When monoclinic Ba2O6PbSn (#12) is calculated with MACE-MPA-0 (machine-learned potential), the shear modulus (Hill average) is 45.50 GPa, the Young's modulus (Hill average) is 120.9 GPa, the highest zone-centre vibration of the computed cell is 637.8 cm⁻¹, the Poisson's ratio (Hill average) is 0.329, the longitudinal speed of sound in a polycrystal is 4.890 km/s and the transverse speed of sound in a polycrystal is 2.471 km/s.
We ran LDA on rhombohedral Ca2GePd3 (#166) and found that its density of states within about 0.2 eV of the Fermi level is 0.364 states/eV per atom.
When CsRbTl2Hg2S4 (P2) (-0.5% biaxial strain in the (001) plane) is calculated with r²SCAN, the lattice constant a is 7.388 Å, the lattice constant b is 5.751 Å, the lattice constant c is 8.248 Å, the density is 5.482 g/cm³, the mean distance to the nearest neighbour is 2.669 Å and the shortest distance from Hg to its first shell of neighbours is 2.339 Å.
We ran r²SCAN+SOC on trigonal ordered Zr1.5Ti0.5NbN3 (#156) and found that its energy of formation is -1.64 eV/atom.
When rhombohedral AuIn2Pd2Sb (#166) is calculated with LDA (VWN), the density of states within about 0.2 eV of the Fermi level is 0.489 states/eV per atom.
When cubic CoIrMgZr (#216) is calculated with HSE06, the lowest optical phonon at the zone centre (negative if imaginary) is 187.1 cm⁻¹.
We ran HSE06 on monoclinic Al4CuIr (#12) and found that its lowest optical phonon at the zone centre (negative if imaginary) is 104.4 cm⁻¹.
As measured, BP (F-43m) has a smallest direct gap of 4.25 eV (film, photo- and electroreflectance). We ran GFN1-xTB (tight binding) on zinc-blende BP (F-43m) (+3% shear strain between [001] and [110]) and found that its calculated smallest direct gap is 2.771 eV.
We ran HSEsol on orthorhombic Pt5V (#65) and found that its density of states within about 0.2 eV of the Fermi level is 0.585 states/eV per atom, its spin polarisation near the Fermi level is 23.91 % and its largest spin moment on one atom is 1.842 μB.
When tetragonal Mn4NiPd3 (#123) is calculated with MACE-MPA-0 (machine-learned potential), the volume is 14.6 Å³/atom.
When PdCuZnAl (F-43m) is calculated with HSE06, the bulk modulus is 136 GPa.
We ran HSE06 on orthorhombic Al2InP2Sb (#44) (on the lattice of InAl2P2As) and found that its calculated band gap is 0.69 eV.
We ran PBEsol on tetragonal AgH3Na (#139) and found that its volume is 10.3 Å³/atom.
We ran SevenNet-l3i5+D3(BJ) (machine-learned potential) on tetragonal AgAlS4Zn2 (#121) and found that its energy of formation is -0.84 eV/atom.
When monoclinic CuRbSeTe2 (#15) (on the lattice of RbAuSeTe2) is calculated with r²SCAN, the calculated band gap is 0.00 eV.
We ran vdW-DF2 on cubic Ba3MgO4 (#221) and found that its bulk modulus is 71 GPa.
We ran PBEsol on Cu2HgGeS2Se2 (C2) and found that its calculated band gap is 0.00 eV.
When cubic ordered MgS0.25Se0.75 (#221) (-1.5% uniaxial strain along [001]) is calculated with LDA, the volume is 18.8 Å³/atom.
We ran PBEsol on tetragonal SiTiZn2 (#123) (-2% biaxial strain in the (001) plane) and found that its density of states within about 0.2 eV of the Fermi level is 0.332 states/eV per atom, its mean Fermi velocity is 5.889 10⁵ m/s, its energy relative to the unstrained cell is 10.51 meV/atom and its mean in-plane stress, positive in tension is -6.097 GPa.
When orthorhombic ordered TiAsTe0.5Se0.5 (#44) is calculated with r²SCAN+SOC, the density of states within about 0.4 eV of the Fermi level is 0.197 states/eV per atom.
When tetragonal Ni2RhTa (#123) is calculated with N12-SX, the density of states within about 0.2 eV of the Fermi level is 0.128 states/eV per atom.
When hexagonal ClF2Li (#194) is calculated with GAM, the mean electron mass is 0.97 m_e.
When hexagonal ordered BaZnSi0.5Sn0.5 (#187) is calculated with r²SCAN+SOC, the energy of formation is -0.53 eV/atom.
When trigonal As2Na2Th (#164) is calculated with PET-OMat-S (machine-learned potential), the shear modulus (Hill average) is 26.75 GPa, the Young's modulus (Hill average) is 66.15 GPa, the elastic constant C11 is 92.98 GPa, the elastic constant C12 is 27.08 GPa, the elastic constant C13 is 25.65 GPa and the elastic constant C33 is 50.32 GPa.